Task: estimate the r2SCAN+rVV10 result for tetragonal KGa2AsS2 (P-4m2, no. 115).
Answer: ΔH_f -0.90 eV per atom

Task: estimate the r2SCAN result for a (50-2)-oriented surface of monoclinic Rh5Si4 (P21/m, no. 11).
Answer: E_vac − E_F 4.75 eV

Task: estimate the learned potential, on a structure that it relaxed and DFT didn't result for a (0001)-oriented surface of trigonal Ni27Au14Ge10 (P-3, no. 147) (slab: large).
Answer: MLIP adsorption energy of C (MLIP-relaxed structure, no DFT relaxation) 4.21 eV, CH3 adsorption energy from a machine learning potential (structure relaxed with that potential, not DFT) 0.99 eV and MLIP adsorption energy of C relative to that of CH3 (MLIP-relaxed structure, no DFT relaxation) 3.22 eV

Q: What does r2SCAN give for MgWSiO6 (P312)?
A: The atomic volume is 9.3 A^3/atom.

Task: estimate the r2SCAN result for monoclinic La4Si2PO8Cl (P21/m, no. 11).
Answer: net magnetic moment μ 0.00 Bohr magnetons per atom

Task: estimate the r2SCAN result for BaLuHO2 (Imma).
Answer: calculated VBM–CBM gap 3.21 eV

Task: estimate the HSE06 result for orthorhombic SnGeTe2 (Pmc21, no. 26).
Answer: calculated lowest direct bandgap 0.84 eV

Q: What does r2SCAN+U give for gamma-MnO2 (C2/m, no. 12)?
A: The largest atomic magnetic moment is 2.60 Bohr magnetons, the net magnetization is 0.40 T and the energy advantage of parallel spin alignment over the best alternative arrangement is -26 meV per magnetic atom.
Measurements on MnO2 (rutile, P42/mnm) find an ordered moment of 2.34 μB (for Mn, neutron scattering).